HSE06 hybrid DFT gives tetragonal GaCoMn in No. 107 (remark: doubtful; without LO-TO splitting) a highest zone-center phonon of 255 cm⁻¹.
HSE06 hybrid DFT gives cubic Al2Pd in No. 225 (remark: without LO-TO splitting) a highest zone-center phonon of 277 cm⁻¹.
MACE-MPA-0 (machine-learned potential) gives orthorhombic IrCu2 in No. 63 (remark: without LO-TO splitting) a highest zone-center phonon of 202 cm⁻¹.
HSE12s predicts that monoclinic Ga2PSb in No. 12 (remark: without LO-TO splitting) has a highest zone-center phonon of 179 cm⁻¹.
r2SCAN meta-GGA predicts that hexagonal InZr2N in No. 194 (+1.5% uniaxial strain along [0001]) (remark: without LO-TO splitting) has a highest zone-center phonon of 505 cm⁻¹.
PET-MAD-S 1.6 (machine-learned potential) predicts that NiAs-type scandium monotelluride in No. 194 (+2% uniaxial strain along [1-100], other dimensions held) (remark: without LO-TO splitting) has a highest zone-center phonon of 199 cm⁻¹.
PET-OMAD-S (machine-learned potential) predicts that orthorhombic Pt3Ir in No. 47 (remark: without LO-TO splitting) has a highest zone-center phonon of 196 cm⁻¹.
GGA-PBEsol predicts that monoclinic Hg5ZnSe2Te4 in No. 8 (at 2 GPa) (remark: without LO-TO splitting) has a highest zone-center phonon of 185 cm⁻¹.
r2SCAN meta-GGA predicts that In4N3P in P3m1 (remark: without LO-TO splitting) has a highest zone-center phonon of 553 cm⁻¹.
SevenNet-0 (machine-learned potential) gives cubic Nb3HfC4 in No. 221 (remark: without LO-TO splitting) a highest zone-center phonon of 539 cm⁻¹.
GGA-PBEsol predicts that monoclinic Zn2Li2AsP in No. 8 (+2.4% uniaxial strain along [100]) (remark: without LO-TO splitting) has a highest zone-center phonon of 340 cm⁻¹.
GFN1-xTB (tight binding) predicts that orthorhombic Si4GeSn3 in No. 25 (at 2 GPa) (remark: without LO-TO splitting) has a highest zone-center phonon of 500 cm⁻¹.
r2SCAN meta-GGA predicts that orthorhombic AlPt2Lu2 in No. 71 (on the lattice of Lu2Ni2Al) (remark: without LO-TO splitting) has a highest zone-center phonon of 433 cm⁻¹.
SevenNet-l3i5 (machine-learned potential) predicts that antiperovskite tetracobalt nitride (+0.8% biaxial strain in the (001) plane) (remark: without LO-TO splitting) has a highest zone-center phonon of 457 cm⁻¹.
GGA-PBEsol gives A15 trivanadium silicide (+0.8% uniaxial strain along [111]) (remark: without LO-TO splitting) a highest zone-center phonon of 359 cm⁻¹.
PET-MAD-S 1.6+D3(BJ) (machine-learned potential) gives tetragonal Mg4KP3 in No. 123 (remark: without LO-TO splitting) a highest zone-center phonon of 372 cm⁻¹.
GGA-PBEsol gives orthorhombic Cu3AgRu2 in No. 38 (at 6 GPa) (remark: without LO-TO splitting) a highest zone-center phonon of 255 cm⁻¹.
r2SCAN meta-GGA predicts that cubic CuAu3 in No. 221 (-4.5% uniaxial strain along [111], other dimensions held) (remark: without LO-TO splitting) has a highest zone-center phonon of 185 cm⁻¹.
r2SCAN meta-GGA predicts that tetragonal AlInNa2Se4 in No. 82 (on the lattice of Ag2InAlSe4) (remark: without LO-TO splitting) has a highest zone-center phonon of 376 cm⁻¹.
rev-vdW-DF2 gives tetragonal barium triselenide in No. 127 (remark: without LO-TO splitting) a highest zone-center phonon of 182 cm⁻¹.
HSE06+D3 gives hexagonal nickel(IV) oxide in No. 186 (-1.5% biaxial strain in the (0001) plane) (remark: without LO-TO splitting) a highest zone-center phonon of 739 cm⁻¹.
EAM (force field) gives hcp metallic silver in No. 194 (+2.25% shear strain between [11-20] and [0001]) (remark: without LO-TO splitting) a highest zone-center phonon of 172 cm⁻¹.
GGA-PBEsol gives tetragonal CuZn2 in No. 129 (remark: without LO-TO splitting) a highest zone-center phonon of 224 cm⁻¹.
r2SCAN meta-GGA gives Al2GaAs3 in R3 (remark: without LO-TO splitting) a highest zone-center phonon of 362 cm⁻¹.
PET-OMat-S (machine-learned potential) gives tetragonal NiYP2 in No. 119 (remark: without LO-TO splitting) a highest zone-center phonon of 375 cm⁻¹.
PET-OMat-S (machine-learned potential) gives tetragonal Sn3AgBa in No. 107 (remark: without LO-TO splitting) a highest zone-center phonon of 154 cm⁻¹.
MACE-MPA-0 (machine-learned potential) predicts that orthorhombic In2Al2N2PAs in No. 25 (-1% biaxial strain in the (100) plane) (remark: doubtful: it relaxed to a cell whose proportions differ from the given one's by over 8%; without LO-TO splitting) has a highest zone-center phonon of 645 cm⁻¹.
r2SCAN meta-GGA gives tetragonal ZnCdGe2Sb4 in No. 82 (remark: without LO-TO splitting) a highest zone-center phonon of 221 cm⁻¹.
r2SCAN meta-GGA predicts that monoclinic GeSi3 in No. 10 (-1.5% biaxial strain in the (010) plane, other dimensions held) (remark: without LO-TO splitting) has a highest zone-center phonon of 521 cm⁻¹. When Si0.75Ge0.25 (diamond-type random alloy, Fd-3m) is measured, the highest zone-centre phonon is 502 cm⁻¹ (film, 300 K, Raman scattering).
HSE06 hybrid DFT gives ThCr2Si2-type Co2SrSi2 (+1% biaxial strain in the (001) plane, other dimensions held) (remark: without LO-TO splitting) a highest zone-center phonon of 394 cm⁻¹.
HSE06 hybrid DFT gives cubic MnCo2Sb in No. 225 (on the lattice of Co2MnGa) (remark: without LO-TO splitting) a highest zone-center phonon of 230 cm⁻¹.
r2SCAN meta-GGA gives CdPb3Se3Te in R3m (remark: without LO-TO splitting) a highest zone-center phonon of 174 cm⁻¹.